Task: estimate the LAK result for BaMoPO6 [P312].
Answer: largest single-site spin moment (m_max) 0.859 Bohr magnetons

Task: estimate the r2SCAN meta-GGA result for HfZrMoO6 [Cm].
Answer: largest single-site spin moment (m_max) 1.750 Bohr magnetons

Task: estimate the HSE06 hybrid DFT result for CaMnWO6 [P312].
Answer: largest single-site spin moment (m_max) 2.946 Bohr magnetons

Q: What does PBEsol+SOC give for CmO2 [Fm-3m] ((111) plane strained biaxially by -1.5%)?
A: The largest single-site spin moment (m_max) is 5.622 Bohr magnetons and the magnitude of the largest atomic orbital magnetic moment is 0.683 Bohr magnetons.

Q: What does HISS give for USiS [P4/nmm] ((001) plane strained biaxially by +2.4%)?
A: The largest single-site spin moment (m_max) is 1.866 Bohr magnetons.

In experiments on LiCrO2 (R-3m), the ordered moment is 2.68 μB (for Cr, give or take 0.13).
Q: What does r2SCAN meta-GGA give for layered LiCrO2 (AFM stacking of FM (11-20) layers)?
A: The largest single-site spin moment (m_max) is 2.775 Bohr magnetons.

Q: What does r2SCAN meta-GGA give for CrGaF6 [R-3]?
A: The largest single-site spin moment (m_max) is 2.848 Bohr magnetons.

Q: What does HSE06 hybrid DFT give for MnSnS4 [P2/m] (AFM stacking of FM (010) layers)?
A: The largest single-site spin moment (m_max) is 3.491 Bohr magnetons.